## GaPO4 (gallium phosphate) [#180]
DFT-r2SCAN results
formation energy: -2.26 eV/atom
lab value: GaPO4 (trigonal, P3121): formation enthalpy = -1413 kJ/mol, or -2.441 eV/atom

## B2 calcium oxide
r2SCAN+rVV10 results
formation energy: -2.82 eV/atom
lab value: CaO (cubic, Fm-3m): formation enthalpy = -634.9 kJ/mol (298 K)

## zinc-blende CdS [F-43m]
r2SCAN+rVV10 results
formation energy: -0.78 eV/atom
lab value: formation enthalpy = -148 kJ/mol, or -0.765 eV per atom (give or take 0.022, at 298 K, by oxide melt solution calorimetry)

## NaNi4Zn8 [I4/mmm]
DFT-r2SCAN results
formation energy: -0.19 eV/atom

## In3CdZr2 [#65]
DFT-r2SCAN results
formation energy: -0.39 eV/atom

## BaTaO3 [Pm-3m]
DFT-PBEsol results
formation energy: -2.99 eV/atom

## Al3CuPr [#107]
DFT-r2SCAN results
formation energy: -0.51 eV/atom

## Hf2CN [#123]
DFT-r2SCAN results
formation energy: -1.56 eV/atom